First-principles data

crystal & space group & case & functional & remark & result & observed \\
\hline
cubic ReO3 & Pm-3m & N substituting for O, 4.17% N & GGA-PBEsol & doubtful & electronic density of states near the Fermi level (within about 0.4 eV) 0.230 states/eV per atom & - \\
GeSb$_4$SnTe$_8$ & Pm, monoclinic & - & r2SCAN+rVV10 & - & calculated gap between the highest occupied and lowest unoccupied levels 0.126 eV & - \\
(110)-oriented barium calcium tungstate surface & Fm$\bar{3}$m, cubic & thickness t = 11.8 Å & r²SCAN & - & calculated bandgap 3.20 eV & bulk Ba2CaWO6 (I4/m): band gap 3.6 eV (powder, diffuse reflectance) \\
AgZnGa & P3m1 & (11-20) surface, 5.8 Å film & GGA-PBEsol & doubtful & electronic density of states near the Fermi level (within about 0.2 eV) 0.361 states/eV per atom & - \\
Ca4Pd2N & I4/mmm & neutral N interstitial, 35-atom cell & HSE12s & - & electronic density of states near the Fermi level (within about 0.4 eV) 0.313 states/eV per atom & - \\
(11$\bar{2}$0)-oriented F$_6$KLiRh surface & P312, trigonal & thickness t = 7.8 Å & r2SCAN+D3(BJ) & doubtful: it includes the strain energy of another functional's geometry & surface energy 0.94 J m-2 & - \\
Ir3Co & - & (100) film, about 8 Å thick, with Ni for the outermost Co & GGA-PBEsol & - & total magnetic moment per atom 0.21 μ_B/atom & - \\
Ga$_2$LaPdSi & Imm2, orthorhombic & - & HSE06 & - & calculated bandgap 0.00 eV & - \\
SSb$_3$Te$_4$Y$_8$ & R$\bar{3}$m, rhombohedral & Ge$_{\mathrm{Sb}}$ defect, 1 out of 6 & r²SCAN & - & unit-cell edge length a 8.581 Å; unit cell dimension c 21.33 Å; ⟨d$_{NN}$⟩ (dopant site, 6-fold coordination) 2.857 Å; per-atom volume change ΔV/V$_0$ -0.805 % & - \\
OsTe2 & - & (010) film, about 13 Å thick, with S for the outermost Te & optB88-vdW & - & electronic density of states near the Fermi level (within about 0.2 eV) 0.436 states/eV per atom & - \\
gamma′-Co$_3$Ta & - & Mg$_{\mathrm{Ta}}$ defect, 1 out of 8 & r2SCAN+SOC & - & ΔE$_{sub}$ 2.31 eV & - \\
(11$\bar{2}$0)-oriented tungsten diboride surface & R$\bar{3}$m, rhombohedral & thickness t = 4.5 Å & GGA-PBEsol & - & electronic density of states near the Fermi level (within about 0.2 eV) 0.178 states/eV per atom & - \\